DFT (PBEsol) gives Sn₂Zn₂Sr₃ (Immm) a V/N of 30 A^3/atom.
OFR2 predicts that CaAg4Sb (F-43m) has a V/N of 20 A^3/atom.
DFT (r2SCAN) gives Al₄Co₆RhAg₅ (Fmm2) (remark: doubtful: it relaxed to a cell whose proportions differ from the given one's by over 8%) a V/N of 14 A^3/atom.
MACE-MPA-0 (machine-learned potential) gives ZrHfCTe (P3̄m1) a V/N of 18 A^3/atom.
DFT (PBEsol) gives Na₄H₈InBO₈Cl₂ (P4̄m2) a V/N of 12 A^3/atom.
DFT (r2SCAN) gives Ag₆PtNi₃Y₆ (P6̄) a V/N of 21 A^3/atom.
DFT (r2SCAN) gives YSc2CuAl3Ge2 (Amm2) a V/N of 18 A^3/atom.
DFT (r2SCAN) predicts that Bi₃Ir₄SbSe₄ (R3) has a V/N of 21 A^3/atom.
DFT (PBEsol) gives Ru₅V (P1) a V/N of 13 A^3/atom.
DFT (r2SCAN) gives Nb₃Ta₈ (C2/m) a V/N of 18 A^3/atom.
DFT (PBEsol) predicts that Cd4Zn2SeS3Te2 (Cm) has a V/N of 26 A^3/atom.
hybrid DFT (HSE06) gives ZrTl2Ga (Fmmm) a V/N of 22 A^3/atom.
Experimentally, RuSr2H6 (Fm-3m) has a volume of 12.19 Å³/atom (diffraction). SevenNet-0 (machine-learned potential) gives RuSr₂H₆ (Fm3̄m) a V/N of 12 A^3/atom.
DFT (r2SCAN) predicts that VNbZr₂N₄ (P1) has a V/N of 11 A^3/atom.
DFT (r2SCAN) predicts that VNi₂P₃ (Pmc2₁) has a V/N of 12 A^3/atom.
hybrid DFT (HSE06) gives SrCuO4 (P-1) a V/N of 13 A^3/atom.
DFT (PBEsol) predicts that YInS2 (R3m) has a V/N of 25 A^3/atom.
Experimentally, SrSe (Fm-3m) has a volume of 30.23 Å³/atom (diffraction). DFT (r2SCAN) predicts that SrSe (P6₃/mmc) has a V/N of 31 A^3/atom.
DFT (PBEsol) gives CuAgSr (I4̄m2) a V/N of 24 A^3/atom.
DFT (r2SCAN) gives RhNi₃Ta₂ (Amm2) a V/N of 14 A^3/atom.
DFT (r2SCAN) gives Ta2PdAl3 (P63/mmc) a V/N of 15 A^3/atom.
PET-MAD-S 1.6 (machine-learned potential) gives Hf2Zr3Rh3 (Immm) a V/N of 19 A^3/atom.
PET-OMat-S+D3(BJ) (machine-learned potential) predicts that GaAl₂In₂As₄Sb (Imm2) has a V/N of 26 A^3/atom.
PET-OMat-S (machine-learned potential) predicts that AlAu₄Ag₄ (Cm) has a V/N of 18 A^3/atom.